Computed values

1. zinc-blende ZnS (F-43m), (110) surface plane, 17.0-Å-thick slab: PBE0@PBE electron affinity χ 3.0 eV; vs measured: electron affinity 3.8 eV ((110) face, photoemission ionisation energy minus band gap)